Simulation summary

We ran r2SCAN0 on rock-salt YbS in Fm-3m and found that its computed least direct gap is 2.00 eV. Measurements on ZrB12 (Fm-3m) find a = 7.408 Å (cubic). When cubic zirconium dodecaboride in Fm$\bar{3}$m, No. 225 is calculated with vdW-DF-cx, the lattice constant a is 7.402 Å. Experimentally, Si3N4 (Fd-3m) has a formation enthalpy of -776 kJ/mol (powder, oxide melt drop solution calorimetry). When gamma-Si3N4 in Fd-3m is calculated with HSEsol, the energy of formation is -1.21 eV per atom. We ran PBE+U on Co4Nb2O9 in P-3c1 and found that its energy of formation is -2.07 eV per atom. In experiments on Na2WO4 (Fd-3m), the static permittivity is 5.8 (ceramic, microwave frequency, cold sintered, >92% dense). We ran PBE0 on Na2WO4 in Fd-3m and found that its static permittivity is 6.1. Experimentally, MnWO4 (P2/c) has an electronic permittivity of 6.25 (monoclinic wolframite-type, single crystal, along c, 10 K, polarized infrared reflectivity). When hübnerite (manganese(II) tungstate) is calculated with GGA-PBEsol, the electronic permittivity is 9.74. Experimentally, NaF (Fm-3m) has a highest zone-centre phonon of 250.5 cm⁻¹. We ran SCAN on rock-salt NaF in Fm-3m (remark: without LO-TO splitting) and found that its top optical phonon is 276 cm⁻¹. We ran HSE06 on rock-salt CsH in Fm-3m and found that its elastic constant C33 is 22.9 GPa, its elastic constant C44 is 5.7 GPa and its elastic constant C66 is 5.7 GPa.